First-principles data

Within HSE, IO₃PZn (space group P2₁) is found to have a theoretical smallest valence-to-conduction band separation at the same k-point of 4.45 eV. ClI₃OSr₃ (space group P-1) was studied in r2SCAN+rVV10, where its theoretical smallest valence-to-conduction band separation at the same k-point equals 4.07 eV. Within HSE, Br₆Cd₃Se₈W₄ (space group P312) is found to have a theoretical smallest valence-to-conduction band separation at the same k-point of 1.91 eV. Cs3In4Ga5 (space group I-4m2) was studied in HSE, where its theoretical smallest valence-to-conduction band separation at the same k-point equals 0.60 eV. Within HSE, K₂MgMo₂O₈·2H₂O (space group P-1) is found to have a theoretical smallest valence-to-conduction band separation at the same k-point of 5.96 eV. Within HSE, Cu₄Dy₄K₂S₉ (space group C2/m) (remark: 4f levels left out) is found to have a theoretical smallest valence-to-conduction band separation at the same k-point of 1.99 eV. Within HSE, N₂SrZn₂ (space group P-3m1) is found to have a theoretical smallest valence-to-conduction band separation at the same k-point of 1.66 eV. In experiments on N2SrZn2 (P-3m1), the band gap is 1.6 eV (powder). FO₃Tc (space group P2₁/c) was studied in HSE, where its theoretical smallest valence-to-conduction band separation at the same k-point equals 3.87 eV. Within HSE, TlBa3N3 (space group P63/m) is found to have a theoretical smallest valence-to-conduction band separation at the same k-point of 1.26 eV. epsilon-GaSe was studied in HSE, where its theoretical smallest valence-to-conduction band separation at the same k-point equals 1.86 eV. In the lab, it shows a smallest direct gap of 2.13 eV (10 K, quoted from Cingolani 1988). Ba₂F₆Mg (space group Fm-3m) was studied in HSE, where its theoretical smallest valence-to-conduction band separation at the same k-point equals 8.72 eV. As₂CaMg₂ (space group P-3m1) was studied in HSE, where its theoretical smallest valence-to-conduction band separation at the same k-point equals 2.42 eV. Within HSE, O₆SbSnY (space group P312) is found to have a theoretical smallest valence-to-conduction band separation at the same k-point of 5.24 eV and a crystal density of 6.03 g/cm^3. B₃KO₈W (space group P1) was studied in HSE, where its theoretical smallest valence-to-conduction band separation at the same k-point equals 4.57 eV. CuKLa₂S₄ (space group Cmcm) was studied in HSE, where its theoretical smallest valence-to-conduction band separation at the same k-point equals 2.08 eV. Within HSE, monoclinic N₂O₄ is found to have a theoretical smallest valence-to-conduction band separation at the same k-point of 4.34 eV. F₃Rb (space group I4/mcm) was studied in HSE, where its theoretical smallest valence-to-conduction band separation at the same k-point equals 4.47 eV. Within HSE, Cl₄Cs₂Ge (space group Pnma) is found to have a theoretical smallest valence-to-conduction band separation at the same k-point of 4.40 eV. ClTeY (space group Pmmn) was studied in r2SCAN+D4, where its theoretical smallest valence-to-conduction band separation at the same k-point equals 1.85 eV. Al₂Br₃P (space group P2₁/m) was studied in HSE, where its theoretical smallest valence-to-conduction band separation at the same k-point equals 3.04 eV. BaPtH6 (space group R-3m) was studied in HSE, where its theoretical smallest valence-to-conduction band separation at the same k-point equals 3.71 eV. NaPSn (space group P6₃mc) was studied in HSE, where its theoretical smallest valence-to-conduction band separation at the same k-point equals 1.51 eV. GaGeSe (space group R-3m) was studied in HSE, where its theoretical smallest valence-to-conduction band separation at the same k-point equals 1.02 eV. Within HSE, monoclinic AlNbO₄ (space group C2/m) is found to have a theoretical smallest valence-to-conduction band separation at the same k-point of 4.91 eV.